Simulation summary

r2SCAN+U run on CuNi₂O₃ (C2/c) finished: magnetization M = 0.00 μB/atom
r2SCAN+rVV10 run on HgSn3 (R-3m) finished: calculated band gap Eg = 0.00 eV
r2SCAN run on ZrAs2O6F2 (P-3) finished: magnetization M = 0.00 μB/atom
r2SCAN+rVV10 run on Tl₂SnAs₂O₆ (P3̄m1) finished: D_calc = 7.04 g/cm3, decomposition energy ΔEd (compound minus competing phases) = 10 meV per atom, crystal binding energy relative to isolated atoms = 4.22 eV/atom
HSE06 run on alpha-Cs3Sb2Cl9 (P-3m1) finished: calculated smallest direct gap = 3.00 eV; vs measured: Cs3Sb2Cl9 (orthorhombic beta phase, Pnma): optical gap 2.86 eV (UV-vis absorption)
r2SCAN run on Mn2BeGa (Fm-3m) finished: volume = 12.6 Å³ per atom
r2SCAN run on Li₅CoN₃ (C2/m), no spin finished: volume = 8.8 Å³ per atom
HSE06 run on RbTe (Pmma) finished: calculated band gap Eg = 1.42 eV
PBE0 run on KSbF₆ (F4̄3m) finished: calculated band gap Eg = 8.78 eV
HSE06 run on Cr4Se3S (P2) finished: calculated band gap Eg = 1.52 eV
r2SCAN+D4 run on ScSI (P3m1) finished: magnetization M = 0.00 μB/atom
PBE run on NaGd₂BS₅ (I4/mcm) finished: volume = 20.1 Å³ per atom